Simulation summary

MACE-MPA-0 (machine-learned potential) run on trigonal In2AlAs2Sb (P3m1), -0.8% biaxial strain in the (0001) plane finished: cell volume per atom = 29 Å^3/atom
MACE-MPA-0 (machine-learned potential) run on monoclinic InGa2Al3N6 (Cm), +1.5% uniaxial strain along [100] finished: cell volume per atom = 12 Å^3/atom
PET-MAD-S 1.6 (machine-learned potential) run on TaW3Si8 (C2/m), +2% uniaxial strain along [100] finished: cell volume per atom = 14 Å^3/atom
SevenNet-l3i5 (machine-learned potential) run on orthorhombic PtNiSi2 (Pmc21), +3% biaxial strain in the (100) plane finished: cell volume per atom = 14 Å^3/atom
PW91 run on orthorhombic HfNiSi4 (Amm2), at 4 GPa finished: cell volume per atom = 14 Å^3/atom
MACE-MPA-0 (machine-learned potential) run on sigma-Ta2Al finished: cell volume per atom = 17 Å^3/atom
PBEsol run on SrSnCO (P3m1) finished: cell volume per atom = 19 Å^3/atom
rev-vdW-DF2 run on hcp Ru (P63/mmc), +0.75% biaxial strain in the (0001) plane finished: cell volume per atom = 14 Å^3/atom; vs experimental value: unstrained Ru (P63/mmc): volume 13.57 Å³/atom (diffraction)
RPBE run on orthorhombic In2AlN3 (Cmc21), -1% uniaxial strain along [010] finished: cell volume per atom = 14 Å^3/atom
MACE-MPA-0 (machine-learned potential) run on HfNbTi2O8 (Pmmm), -2.4% biaxial strain in the (001) plane finished: cell volume per atom = 11 Å^3/atom
r²SCAN+rVV10 run on Ge3N4 (I-43d) finished: cell volume per atom = 11 Å^3/atom
MACE-MPA-0 (machine-learned potential) run on tetragonal Hf2TiSiO8 (I-4m2) finished: cell volume per atom = 12 Å^3/atom